Task: estimate the DFT-LDA result for Ge2BiSbS5 (R3m).
Answer: volume 22 Å³ per atom

Q: What does PBE+U give for AgFeSnO4 (#26)?
A: The volume is 12 Å³ per atom.

Q: What does r²SCAN give for ZnSnSb2 (I-42d)?
A: The volume is 32 Å³ per atom.

When unstrained InGaO3 (P63/mmc) is measured, the volume is 11.42 Å³/atom (diffraction).
Task: estimate the GGA-PBEsol result for InGaO3 (#161) (uniaxial [11-20] strain of +1.6%).
Answer: volume 11 Å³ per atom

Q: What does GGA-PBEsol give for ReMn2Si (#225)?
A: The volume is 12 Å³ per atom.

Task: estimate the PBE+D3 result for In2Ga3PAs4 (R3m).
Answer: volume 25 Å³ per atom

Task: estimate the MACE-MPA-0 (machine-learned potential) result for Ti3PtSi4 (#6).
Answer: volume 15 Å³ per atom

In experiments on CuWO4 (P-1), the volume is 11.10 Å³/atom (diffraction).
Q: What does GGA-PBE give for CuWO4 (#2)?
A: The volume is 12 Å³ per atom.

Task: estimate the GGA-PBEsol result for W2F5 (#123).
Answer: volume 18 Å³ per atom

Task: estimate the GGA-PBEsol result for BiInH6 (#123) (67% unlike-species pairs, P4/mmm ordering).
Answer: volume 16 Å³ per atom

Q: What does r²SCAN give for Cd4SnS3Te2 (#107) (at a pressure of 0.5 GPa)?
A: The volume is 24 Å³ per atom.

Q: What does PET-OMat-S (machine-learned potential) give for Cu6GaBi (#25)?
A: The volume is 14 Å³ per atom.

Task: estimate the DFT-LDA result for HfZrC2 (#123) (uniaxial [100] strain of -4.5%).
Answer: volume 12 Å³ per atom

Q: What does GGA-PBE give for Pt6BiSb (#107)?
A: The volume is 18 Å³ per atom.

Task: estimate the SevenNet-l3i5 (machine-learned potential) result for BaSrRu2O6 (#44) (under biaxial strain of +1% in the (001) plane).
Answer: volume 13 Å³ per atom

In the lab, Mg2SiO4 (Fd-3m) shows a volume of 9.36 Å³/atom (diffraction).
Q: What does GGA-PBEsol give for spinel Mg2SiO4?
A: The volume is 9 Å³ per atom.

Task: estimate the GGA-PBE result for Ti2AgCu (#99) (under biaxial strain of +1.5% in the (001) plane).
Answer: volume 16 Å³ per atom

Task: estimate the PET-OMat-S (machine-learned potential) result for Fe2Ga3Al3 (#10) (under biaxial strain of +1.5% in the (001) plane).
Answer: volume 16 Å³ per atom

When Bi (R-3m) is measured, the volume is 35.38 Å³/atom (diffraction).
Task: estimate the PBE+D3(BJ) result for rhombohedral Bi (#166).
Answer: volume 34 Å³ per atom

Task: estimate the PET-OMat-S (machine-learned potential) result for Sb3NTe3 (#189).
Answer: volume 32 Å³ per atom

Task: estimate the PET-MAD-S 1.6 (machine-learned potential) result for Hg2TeS (#69).
Answer: volume 26 Å³ per atom

Task: estimate the MACE-MPA-0+D3(BJ) (machine-learned potential) result for W3MoS7Se (#156) (under biaxial strain of +2% in the (0001) plane).
Answer: volume 19 Å³ per atom

Task: estimate the RPBE result for CsCl-type ScAl.
Answer: volume 20 Å³ per atom

Measurements on unstrained NiAl (Pm-3m) find a volume of 11.96 Å³/atom (diffraction).
Q: What does DFT-LDA give for B2 NiAl (under biaxial strain of +0.8% in the (111) plane)?
A: The volume is 12 Å³ per atom.